Within DFT-PBEsol, Fe2AlB2 (Cmmm) is found to have a volume of 8.9 Å³ per atom. Measurements on Fe2AlB2 (Cmmm) find a volume of 9.28 Å³/atom (diffraction).
Al₃BiGaP₃ (R3m, no. 160) was studied in DFT-HSE06, where its volume equals 22.9 Å³ per atom.
Within DFT-r2SCAN, Zr2Si3C2Ge3 (R3m) is found to have a volume of 18.1 Å³ per atom.
Within DFT-r2SCAN, UAl3 (Pm-3m) (+1.5% uniaxial strain along [001]) (remark: not the ground state; doubtful) is found to have a min. optical phonon freq. at Γ (imag. as negative) of 160.3 cm⁻¹.
MgCd2SSe2 (P3m1) was studied in r2SCAN0, where its calculated energy band gap equals 2.14 eV.
Within r2SCAN+rVV10, Br₂Cl₄Ge₃ (P3̄m1, no. 164) (constrained to the Sn₃Cl₄Br₂ lattice) is found to have an effective mass of electrons of 0.66 m_0.
KInAs (C2/m) (on the lattice of RbInAs) was studied in DFT-r2SCAN, where its S-wave velocity of the polycrystalline material equals 1.758 km/s and its θD^el equals 180.0 K.
Within DFT-PBEsol, WTeO6 (Cmmm) is found to have a volume of 14.8 Å³ per atom.
Within PET-OMat-S (machine-learned potential), U3Si (I4/mcm) (+0.8% biaxial strain in the (100) plane) is found to have an E_strain of 2.160 meV/atom and a mean in-plane normal stress in the tension-positive convention of 2.195 GPa.
Within DFT-r2SCAN, F₄O₅Pb₃Ti₂ (I4/mmm, no. 139) (pressure: 8 GPa) (remark: doubtful: two programs disagree under PBEsol) is found to have a mh* (harmonic average over directions) of 1.451 m_0.
Within rSCAN, ordered Mg₀.₇₅Zn₀.₂₅O (Pmmm, no. 47) (-1% (100) biaxial strain) is found to have a volume of 9.2 Å³ per atom.
AsIn₄NP₂ (P3m1, no. 156) was studied in GFN1-xTB (tight binding) (remark: without LO-TO splitting), where its highest Γ-point phonon frequency equals 424 cm⁻¹.
Within r2SCAN+D3(BJ), AlGa₄InSb₆ (Pmm2, no. 25) is found to have a mh* (harmonic average over directions) of 0.080 m_0.
Within MACE-MPA-0 (machine-learned potential), MgPd4Zn3 (P4/mmm) is found to have a min. optical phonon freq. at Γ (imag. as negative) of 92.20 cm⁻¹.
Within HSE12s, GePt₃Sc (P4mm, no. 99) (constrained to the YPt₃Ge lattice) is found to have a D(E) averaged from about 0.2 eV below to about 0.2 eV above EF of 0.321 states/eV per atom.
A freestanding sheet of InSe was studied in HSE06@PBE, where its E_vac − E_CBM equals 4.18 eV.
Within rVV10, C₁₀H₆Tl₂F₄N₄ (C2/m, no. 12) is found to have a volume of 12.4 Å³ per atom.
GaO₃Sn (P3̄1m, no. 162) was studied in DFT-r2SCAN, where its elastic stiffness constant C13 equals 59.68 GPa, its elastic stiffness constant C33 equals 152.0 GPa, its elastic stiffness constant C44 equals 22.26 GPa, its ν (Hill average) equals 0.331, its polycrystalline longitudinal sound velocity equals 5.558 km/s and its S-wave velocity of the polycrystalline material equals 2.793 km/s.
Within DFT-PBEsol, SrTe₅Y₄ (R3̄m, no. 166) is found to have a formation energy from the elements of -1.44 eV atom⁻¹.
RbMoBr6 (R-3m) was studied in DFT-r2SCAN, where its largest local spin magnetic moment μ_spin equals 0.952 μ_B.
ordered Nb₀.₃₇₅Ta₀.₆₂₅ (P4/mmm, no. 123) was studied in DFT-r2SCAN (remark: doubtful), where its R(589 nm) equals 42.81 %.
VWRu2Ni4Si10 (C2) was studied in optB88-vdW, where its D(E) averaged from about 0.4 eV below to about 0.4 eV above EF equals 0.316 states/eV per atom.
CrPRu (Pnma, no. 62) ((001) plane strained biaxially by +2.4%, remaining dimensions unchanged) was studied in HLE16, where its magnetic moment equals 0.00 μB per atom.
Within DFT-HSE06, Pt₃SSe₂Te₃ (P3m1, no. 156) is found to have a calculated energy band gap of 0.00 eV.